First-principles data

| Crystal | Symmetry | Case | Theory | Remark | Result | measured |
|---|---|---|---|---|---|---|
| In2YN3 | P-3m1 | - | GGA-PBEsol | - | harmonic average of the effective mass of holes over crystal directions 0.644 m0 | - |
| LiOH | P4/nmm | -2.4% uniaxial strain along [110] | r2SCAN+D3(BJ) | - | εs 6.7 | - |
| nitratine (nitrate of soda) | R-3c | (0001) plane strained biaxially by +1.5% | GGA-PBE | - | average volume per atom 13.4 Å³/atom | unstrained NaNO3 (R-3c): volume 12.28 Å³/atom (diffraction) |
| Mg2HfTiO6 | Fm-3m | - | TPSS | - | average volume per atom 12.3 Å³/atom | - |
| Ni6Pt7Co | C2/m | - | EAM (force field) | - | GH 58.00 GPa; Hill Young's modulus EH 159.7 GPa | - |
| ordered Mg0.5Cd0.5Al2O4 | F-43m | - | MACE-MPA-0 (machine-learned potential) | - | GH 74.36 GPa; Hill Young's modulus EH 195.4 GPa; elastic constant C11 228.7 GPa; elastic constant C12 148.4 GPa; elastic constant C44 112.2 GPa; ν (Hill average) 0.314 | - |
| W2TiVO8 | Immm | -1.2% biaxial strain in the (001) plane | LDA+U | not the ground state | near-Fermi-level density of states (DOS, window half-width ≈ 0.4 eV) 0.257 states/eV per atom; DOS spin polarization near EF 0.77 %; maximum atom-resolved spin moment 1.886 μ_B | - |
| NiPdGe2 | P21/m | - | GGA-PBEsol | - | average volume per atom 14.5 Å³/atom | - |
| Sn2NiAg5 | Pmm2 | +1% strain applied along the [100] axis | LDA | - | largest Ni–ligand distance in the first coordination shell 2.933 angstrom; average lateral strain -0.382 % | - |
| ZrSSe | P3m1 | - | LDA | - | E_form -1.60 eV per atom | - |
| LaB6 | Pm-3m | - | GGA-PBEsol | - | average volume per atom 10.2 Å³/atom | volume 10.26 Å³/atom (diffraction) |
| wurtzite ZnO | P63mc | -0.8% uniaxial strain along [1-100] | r2SCAN+D3(BJ)-ATM | - | average volume per atom 11.7 Å³/atom | unstrained ZnO (P63mc): volume 11.90 Å³/atom (293 K, diffraction) |
| wurtzite gallium monoarsenide | P63mc | - | GGA-PBEsol | - | average volume per atom 22.7 Å³/atom | GaAs (F-43m): volume 22.59 Å³/atom (diffraction) |
| MnAl2O4 spinel | Fd-3m | - | r²SCAN | - | maximum atom-resolved spin moment 4.436 μ_B | ordered moment 3.3 μB (spinel, for Mn, neutron diffraction) |
| ScCuRbN2 | P-4m2 | ε = +3% along [100], all other strain components zero | GGA-PBE | - | average nearest-neighbour interatomic distance 2.283 angstrom; shortest center-to-vertex distance in the N coordination polyhedron 2.069 angstrom; largest N–ligand distance in the first coordination shell 2.171 angstrom | - |
| MoCrO6 | P4mm | - | GGA-PBEsol | - | E_form -1.75 eV per atom | - |